DFT results

c-O2Zr by vdW-DF2 => volume 11.7 Å³/atom; vs experiment: volume 11.34 Å³/atom (diffraction)
Al2Mo3O12 (space group P21/c) by r²SCAN+D3 (remark: D3 may have made this false) => lattice constant a 15.326 Å, lattice constant b 8.956 Å, lattice constant c 15.276 Å, cell angle β 109.38 degrees
B6Ca10Ge16O51 (space group Pba2) by r²SCAN+rVV10 => volume 11.2 Å³/atom
O6Sb2Zn (space group P4_2/mnm), r2SCAN-optimized structure by GLLB-SC => computed least direct gap 2.87 eV; vs experiment: band gap 3.31 eV (single crystal, 295 K, UV-vis absorption edge)
TlBiS2 (space group R-3m) by r²SCANh => computed band gap 1.11 eV; vs experiment: band gap 0.4 eV
PbO (space group P4/nmm) by revPBE+D3 => electronic permittivity 6.76
BaHgSe2 (space group Pmc21) by B3LYP => lattice constant a 4.478 Å, lattice constant b 15.433 Å, lattice constant c 7.857 Å; vs experiment: a = 4.358, b = 14.881, c = 7.59 Å (153 K, diffraction, on the paper's own axes)
Zn2In2S5 (space group R3m) by r2SCAN => cohesive energy 3.28 eV per atom
titanium germanide Ti5Ge3 (space group P6_3/mcm) by HSEsol => net moment 0.00 μB/atom
C15 GdRh2 by LDA => lattice constant a 7.394 Å; vs experiment: a = 7.514 Å (MgCu2 type, Gd-rich sample)
cesium thulium cadmium telluride CsTmCdTe3 (space group Cmcm) by RPBE => energy of formation -1.08 eV/atom
zincochromite (Cr2O4Zn) by r2SCAN => computed band gap 2.66 eV
BN (space group F-43m) by MS2 => TO phonon at Γ 1085 cm⁻¹; vs experiment: zone-centre TO phonon 1056 cm⁻¹ (cubic, polycrystal, 300 K, Raman)
Rh2S3 (space group Pbcn) by HSE06 => computed band gap 1.19 eV; vs experiment: band gap 0.8 eV (orthorhombic, thermal gap)
rock-salt SeYb by PBE => volume 25.1 Å³/atom; vs experiment: volume 22.67 Å³/atom (diffraction)
alpha-Sr3(PO4)2 (space group R-3m) by r²SCAN0 => computed band gap 8.80 eV
Pb3Bi2S6 (space group Cmcm) by vdW-DF3-opt2 => bulk modulus 54 GPa
marcasite FeTe2 (space group Pnnm) by PBE+U => lattice constant a 5.657 Å, lattice constant b 6.856 Å, lattice constant c 4.234 Å; vs experiment: a = 5.29, b = 6.27, c = 3.86 Å (on the paper's own axes)
chalcopyrite-type GeP2Zn by optB86b-vdW, under hydrostatic pressure => bulk modulus 78 GPa; vs experiment: bulk modulus 79 GPa (energy-dispersive x-ray diffraction in a diamond anvil cell)
galenobismutite (Bi2PbS4) by BEEF-vdW, Reuss's bound, as under hydrostatic pressure (remark: it relaxed far from the starting structure) => bulk modulus 27 GPa; vs experiment: bulk modulus 51 GPa (galenobismutite, single crystal, third-order Birch-Murnaghan fit to 20.9 GPa, X-ray diffraction under pressure)
Pt-Hg compound PtHg2 (space group P4/mmm) by HSE06 => energy of formation -0.20 eV/atom; vs experiment: formation enthalpy -5.5 kcal/mol
monoclinic HfO2 by vdW-DF3-opt2 => computed band gap 3.97 eV; vs experiment: band gap 6.0 eV (monoclinic, approximate)
Ca2MgO7Si2 (space group P-42_1m) by HSE06 => isotropic shear modulus 36.5 GPa, isotropic Young's modulus 97.0 GPa, isotropic Poisson's ratio 0.327, elastic constant C11 152 GPa, elastic constant C12 90.7 GPa, elastic constant C13 50.4 GPa; vs experiment: C11 175 GPa (295 K, piezoelectric resonance), C13 66 GPa (295 K, piezoelectric resonance)
B1 CTi by vdW-DF-cx => lattice constant a 4.305 Å; vs experiment: a = 4.33 Å (fcc)